Computed values

With PBEsol + SOC, we obtain for tetragonal ordered Ta0.5Nb0.5Mn [P4/mmm] an ωp of 4.5 eV, a root-mean-square Fermi velocity of 0.62 ×10⁶ m/s, a density of states at the Fermi level for both spins of 0.29 per eV per atom, an EPC constant λ of 0.14, a transport electron-phonon coupling constant of 0.12 and a λtr-weighted median phonon energy of 29 meV.
When TaC (Fm-3m) is measured, the plasma energy is 7.9 eV (fit to optical phase data). Calculations on rock-salt TaC [Fm-3m] with PBEsol + SOC yield an ωp of 8.3 eV, a root-mean-square Fermi velocity of 0.96 ×10⁶ m/s, a logarithmic average phonon frequency ω_log of 23 meV, a root-mean-square phonon energy ħω_2 weighted by electron–phonon coupling of 39 meV, a λ⟨(ħω)²⟩ of 1200 meV² and a phonon energy at which the cumulative electron-phonon coupling λ(ω) reaches half its total of 17 meV.
Calculations on cubic Li3 Pb1 [Fm-3m] with PBEsol + SOC yield an ωp of 4.8 eV, a root-mean-square Fermi velocity of 0.71 ×10⁶ m/s, a density of states at the Fermi level for both spins of 0.32 per eV per atom, an EPC constant λ of 0.47, a transport electron-phonon coupling constant of 0.47 and a λtr-weighted median phonon energy of 7.8 meV.
Calculations on Heusler Cu2TiIn [Fm-3m] with DFT-r2SCAN yield an ωp of 4.5 eV, a root-mean-square Fermi velocity of 0.50 ×10⁶ m/s, a logarithmic average phonon frequency ω_log of 14 meV, a root-mean-square phonon energy ħω_2 weighted by electron–phonon coupling of 18 meV, a λ⟨(ħω)²⟩ of 90 meV² and a phonon energy at which the cumulative electron-phonon coupling λ(ω) reaches half its total of 14 meV.
Calculations on orthorhombic Al1 Cu2 S3 [Imm2] with DFT-r2SCAN yield an ωp of 2.5 eV, a root-mean-square Fermi velocity of 0.28 ×10⁶ m/s, a logarithmic average phonon frequency ω_log of 16 meV, a root-mean-square phonon energy ħω_2 weighted by electron–phonon coupling of 26 meV, a λ⟨(ħω)²⟩ of 170 meV² and a phonon energy at which the cumulative electron-phonon coupling λ(ω) reaches half its total of 14 meV.
With DFT-r2SCAN, we obtain for tetragonal Mo5Si3 [I4/mcm] an ωp of 3.4 eV, a root-mean-square Fermi velocity of 0.36 ×10⁶ m/s, a logarithmic average phonon frequency ω_log of 22 meV, a root-mean-square phonon energy ħω_2 weighted by electron–phonon coupling of 25 meV, a λ⟨(ħω)²⟩ of 300 meV² and a phonon energy at which the cumulative electron-phonon coupling λ(ω) reaches half its total of 21 meV.
Calculations on tetragonal Ag1 Cu3 [P4/mmm] with DFT-r2SCAN yield an ωp of 8.7 eV, a root-mean-square Fermi velocity of 1.16 ×10⁶ m/s, a density of states at the Fermi level for both spins of 0.28 per eV per atom, an EPC constant λ of 0.16, a transport electron-phonon coupling constant of 0.16 and a λtr-weighted median phonon energy of 14 meV.
Calculations on hexagonal Au1 Ga1 Zr1 [P-6m2] with DFT-r2SCAN yield an ωp of 2.3 eV, a root-mean-square Fermi velocity of 0.30 ×10⁶ m/s, a logarithmic average phonon frequency ω_log of 13 meV, a root-mean-square phonon energy ħω_2 weighted by electron–phonon coupling of 15 meV, a λ⟨(ħω)²⟩ of 71 meV² and a phonon energy at which the cumulative electron-phonon coupling λ(ω) reaches half its total of 12 meV.
With PBEsol + SOC, we obtain for trigonal C2 Sc1 Sn2 Zr3 [P3m1] a ħω_p,a of 4.5 eV and a plasma energy along the c axis of 2.7 eV.
With DFT-r2SCAN, we obtain for rhombohedral Bi1 In2 Te1 [R-3m] an ωp of 5.9 eV, a root-mean-square Fermi velocity of 1.04 ×10⁶ m/s, a density of states at the Fermi level for both spins of 0.37 per eV per atom, an EPC constant λ of 0.67, a transport electron-phonon coupling constant of 0.69 and a λtr-weighted median phonon energy of 8.8 meV.
With DFT-r2SCAN, we obtain for orthorhombic Al2 Ni1 Tb1 [Cmcm] an ωp of 3.9 eV, a root-mean-square Fermi velocity of 0.51 ×10⁶ m/s, a density of states at the Fermi level for both spins of 0.40 per eV per atom, an EPC constant λ of 0.27, a transport electron-phonon coupling constant of 0.30 and a λtr-weighted median phonon energy of 18 meV.
Calculations on rhombohedral As4 P1 S3 Sc8 [R-3m] with DFT-r2SCAN yield an ωp of 4.4 eV, a root-mean-square Fermi velocity of 0.69 ×10⁶ m/s, a logarithmic average phonon frequency ω_log of 25 meV, a root-mean-square phonon energy ħω_2 weighted by electron–phonon coupling of 27 meV, a λ⟨(ħω)²⟩ of 180 meV² and a phonon energy at which the cumulative electron-phonon coupling λ(ω) reaches half its total of 28 meV.